Calculated properties

Task: estimate the PBEsol result for CdZn3S4 [#6] (-2.4% biaxial strain in the (100) plane, other dimensions held).
Answer: mean distance to the nearest neighbour 2.307 Å, shortest distance from Zn to its first shell of neighbours 2.263 Å and longest distance from Zn to its first shell of neighbours 2.315 Å

Q: What does PBE give for B2 CoFe (+2.4% uniaxial strain along [001], other dimensions held)?
A: The mean Fermi velocity is 4.040 10⁵ m/s, the spin polarisation near the Fermi level is -52.66 %, the largest spin moment on one atom is 2.822 μB and the uniaxial stress, positive in tension is 6.393 GPa.
In the lab, unstrained CoFe (ordered CsCl type, Pm-3m) shows an ordered moment of 3.05 μB (for Fe, approximate).

Q: What does SCAN give for In4AlP2Sb3 [#44] (remark: doubtful: the gap is so narrow that the bands may be crossed or inverted)?
A: The calculated band gap is 0.07 eV.

Task: estimate the PBE result for AlScN2 [C2/m].
Answer: density 4.105 g/cm³, mean distance to the nearest neighbour 2.107 Å, lattice constant a 10.12 Å, lattice constant b 3.048 Å, lattice constant c 5.317 Å and β of the conventional cell 99.47 °

Q: What does PET-MAD-S 1.6 (machine-learned potential) give for In2GaAlN4 [P21] (+3% shear strain between [100] and [010]) (remark: without LO-TO splitting)?
A: The highest zone-center phonon frequency is 716 cm⁻¹.

Q: What does r2SCAN+D3(BJ) give for CrO3 [#40] (+3% uniaxial strain along [100])?
A: The lattice constant a is 5.894 Å, the lattice constant b is 8.215 Å, the lattice constant c is 4.666 Å, the density is 2.940 g/cm³, the longest distance from Cr to its first shell of neighbours is 1.759 Å and the mean transverse strain is -0.775 %.
In experiments on CrO3 (Ama2), a = 5.743, b = 8.557, c = 4.789 Å (diffraction, on the paper's own axes). In experiments on unstrained CrO3 (orthorhombic, Ama2), the density is 2.81 g/cm³.

Q: What does PET-OMat-S (machine-learned potential) give for Ta2MoC3 [#12]?
A: The volume is 11.0 Å³ per atom.

Task: estimate the r2SCAN result for LaFeAl2O6 [#155] (remark: not the ground state; doubtful: it includes the strain energy of another functional's geometry).
Answer: formation energy -2.93 eV per atom

Q: What does HSE06@PBE give for CdSnCl4 [C2/m]?
A: The calculated smallest direct gap is 4.170 eV.

Task: estimate the r2SCAN result for a sheet of TaWS4 (+4.5% biaxial strain in its plane) (remark: without LO-TO splitting).
Answer: highest zone-center phonon frequency 395 cm⁻¹

Q: What does MS2 give for ScBN2 [#123]?
A: The mean Fermi velocity is 4.385 10⁵ m/s.

Task: estimate the rigid-ion Morse (force field) result for BaCaZr2O6 [#38].
Answer: volume 14.4 Å³ per atom